Simulation summary

TiNi2Pt in Cmcm / r²SCAN / titanium 3d density of states at the Fermi energy per eV per titanium atom 0.15 / nickel 3d density of states at the Fermi energy per eV per nickel atom 0.24 / platinum 5d density of states at the Fermi energy per eV per platinum atom 0.094
Ho2LuN3 in P-3m1 / r²SCAN / conduction-band effective mass 0.19 mₑ
CsAg2AlF6 in #148 / r2SCAN shifted to the HSE06 gap / lowest photon energy with direct absorption coefficient α_dir ≥ 1 μm⁻¹ 5.34 eV / calculated absorption edge offset above Eg 0.71 eV / lowest photon energy with direct absorption coefficient α_dir ≥ 10 μm⁻¹ 7.36 eV / 589 nm absorption coefficient due to k-conserving transitions 0.00 per μm / theoretical maximum power conversion efficiency of a 0.5 μm thick solar cell from direct absorption 0.0 %
Na4CrIr3S8 in #166 / r²SCAN / me* in the ab plane 0.70 mₑ / conduction-band effective mass along c 1.4 mₑ
AgTaO3 (silver tantalate) in #167 / r²SCAN / me* in the ab plane 0.51 mₑ / conduction-band effective mass along c 0.47 mₑ
ZrNiAl3 in Pnma / r²SCAN / mean ε2 over 800–2500 nm (interband only, no Drude term) 30
BaLa2Fe2O7 in I4/mmm / r2SCAN+U / elastic modulus c11 252 GPa / elastic modulus c12 98.5 GPa / elastic modulus c13 122 GPa / elastic modulus c33 244 GPa / elastic modulus c44 91.4 GPa / elastic modulus c66 88.6 GPa
Pt5SnP in #123 / r²SCAN / worst-axis ρ0λ 19.9 ×10⁻¹⁶ Ω m²
IrZnGa4 in I4/mcm / r²SCAN / Fermi-level density of states 0.40 per eV per atom
CsPbBr2Cl in #63 / HSE / calculated minimum direct band gap 3.93 eV / calculated band-gap energy (incl. SOC) 3.06 eV / calculated direct gap Eg,dir with spin-orbit coupling included 3.15 eV [expt.: CsPbBr2Cl (alloy, Pnma): band gap = 2.59 eV]
ThZn4Ga3 in #123 / r²SCAN / reflectivity at 450 nm 63 % / reflectivity at 550 nm 57 % / reflectivity at 633 nm 54 % / reflectivity at 650 nm 53 %
Sc2CrPd9 in #123 / r²SCAN / Cr quadrupolar coupling constant CQ (absolute value) 2.25 MHz / highest nuclear quadrupole resonance frequency of chromium 1.12 MHz